Formula; Symmetry; System; Method; Remark; Volume per atom [A^3/atom]; experimental value
CrFeO₃; R3̄, no. 148; -; PBE+U; -; 10; -
YbSnWO₆; P4mm, no. 99; -; SevenNet-l3i5 (machine-learned potential); -; 14; -
clausthalite (PbSe); -; -; GGA-PBEsol; -; 28; volume = 28.71 Å³/atom (diffraction)
BSb; F4̄3m, no. 216; -; r²SCAN; -; 18; -
EuTa₂O₆; P4/mmm, no. 123; -; PET-OMat-S (machine-learned potential); -; 14; EuTa2O6 (Pmmm): volume = 13.02 Å³/atom (diffraction)
Li3Au; Fm-3m; -; GGA-PBE; -; 16; volume = 15.64 Å³/atom (diffraction)
PbLaAl₂O₆; R32, no. 155; -; PET-OMat-S (machine-learned potential); -; 11; -
TiPtSi; F4̄3m, no. 216; biaxially strained by -1.6% in the (001) plane; revPBE; -; 17; -
ordered Ge₀.₈₇₅Sn₀.₁₂₅; P3m1, no. 156; -; revTPSS; -; 25; -
Na₃SI; R3m, no. 160; -; PBEsol+D3; -; 29; -
In₃NAs₂; P3m1, no. 156; -; LDA; -; 23; -
fcc Ag; -; -; MACE-MPA-0 (machine-learned potential); -; 18; volume = 17.05 Å³/atom (293 K, diffraction)
ordered TiS₁.₅Se₀.₅; P3m1, no. 156; -; PBE+D3(BJ); -; 19; -
Cd₄Cr₆O₁₃; I4̄3m, no. 217; -; PBE+U; -; 16; -
CoRuGeSi; P4mm; -2% biaxial strain in the (110) plane; GGA-PBEsol; -; 12; -
AuCuSn₂; R3, no. 146; -; PET-OMAD-S (machine-learned potential); -; 20; -
SnC; P6₃mc, no. 186; -; GGA-PBEsol; -; 16; -
CoWP; Pnma, no. 62; -; CHGNet 0.3.0 (machine-learned potential); doubtful: it relaxed to a cell whose proportions differ from the given one's by over 8%; 12; -
C₃Si; P4̄m2, no. 115; biaxially strained by +2% in the (001) plane; GGA-PBEsol; -; 8; -
Tl₂SrPbI₆; C2/m, no. 12; biaxially strained by -3% in the (001) plane; PET-MAD-S 1.6 (machine-learned potential); -; 41; -
KAsO₂; Pbcm, no. 57; biaxially strained by +2% in the (100) plane; PW91; -; 20; unstrained KAsO2 (Pbcm): volume = 18.03 Å³/atom (diffraction)
Ta₂Zr₄CN₅; P3m1, no. 156; -; GGA-PBE; -; 12; -
RuMn3N; C2; -; PET-OMat-S (machine-learned potential); "not the ground state; doubtful: it relaxed to a cell whose proportions differ from the given one's by over 8%"; 11; -
Pb₃Be₃S₂Se₄; P4mm, no. 99; -; PET-OMat-S (machine-learned potential); -; 24; -